Calculated properties

MoS2, sheet by HSE06@PBE => computed band gap E_g 2.2 eV
wurtzite gallium(III) phosphide in P63mc, No. 186 by GW (G0W0@PBE) => computed band gap E_g 2.0 eV [observed: GaP (P63mc): band gap 2.19 eV (nanostructure, film, 10 K, photoluminescence excitation)]
Tl3AsSe3 in R3m by B3PW91 => computed band gap E_g 1.2 eV [observed: band gap 1.3 eV]
CsLiTa2O6 in Fm-3m, at 2.5 GPa by HSE06@PBE => computed band gap E_g 3.9 eV
potassium trifluorozincate fluoroperovskite, under uniaxial strain of -1.6% in the [001] direction by DFT-HSE06 (remark: doubtful: the step to a band edge, which was taken from another method's bands, may not hold here) => computed band gap E_g 6.0 eV
Cd6SeTe5 in P3m1, No. 156 by DFT-PBE => computed band gap E_g 0.5 eV
germanium(IV) nitride (Ge3N4) in I-43d, No. 220 by HSE06@PBE => computed band gap E_g 3.0 eV
wurtzite boron nitride by PBEsol0 => computed band gap E_g 7.2 eV [observed: BN (hexagonal, P63/mmc): band gap 6.4 eV (approximate)]
BiPTa2O4S4, nanosheet by WC => computed band gap E_g 2.3 eV
vacancy-ordered double perovskite cesium tin(IV) chloride, biaxial ε_∥ = +1.2%, (001) plane by r²SCANh => computed band gap E_g 4.0 eV [observed: unstrained Cs2SnCl6 (vacancy-ordered double perovskite, Fm-3m): band gap 3.9 eV]
ScGaAl2N4 in Cm, No. 8, under uniaxial strain of -4.5% in the [010] direction by DFT-HSE06 => computed band gap E_g 4.2 eV
WC-type NbN in P-6m2, at 2.5 GPa by DFT (LDA) => computed band gap E_g 0.0 eV [observed: NbN (phase not stated) at ambient pressure: band gap 0 eV (a metal, no gap)]
PtSnS2Se2 in P3m1 by B3LYP => computed band gap E_g 1.1 eV
Sr2CaZr2O7 in I4mm, on the lattice of Sr2CaTi2O7 by DFT-r2SCAN => computed band gap E_g 3.9 eV
InGaO3 in R-3, +1% biaxial strain in the (0001) plane by DFT-r2SCAN => computed band gap E_g 2.2 eV [observed: unstrained InGaO3 (β-Ga2O3 type, C2/m): band gap 3.3 eV (approximate)]
WVS2Se2 in P3m1, +2% biaxial strain in the (0001) plane by DFT (LDA) => computed band gap E_g 0.0 eV
Pb2SSe, sheet by PW91 => computed band gap E_g 1.4 eV
cubic perovskite CsCaCl3 in Pm-3m, -1.5% biaxial strain in the (110) plane by r²SCAN+rVV10 => computed band gap E_g 6.1 eV
Nb3Co2NiSi3 in P3m1, on the lattice of V3Co2NiSi3 by DFT (LDA) => computed band gap E_g 0.0 eV
CaMgAsBr in Pmm2, No. 25, in the CaMgAsI lattice by DFT-HSE06 => computed band gap E_g 1.6 eV
MoSe2, sheet by LAK => computed band gap E_g 1.5 eV
HfMoSi in Pnma, No. 62, biaxial ε_∥ = +4.5%, (001) plane by DFT-PBE => computed band gap E_g 0.0 eV
FeB2 in P6/mmm, +2.4% uniaxial strain along [0001], other dimensions held by DFT-PBEsol => computed band gap E_g 0.0 eV
Na2KInF6 in Fm-3m, No. 225 by PBE0@PBE => computed band gap E_g 7.3 eV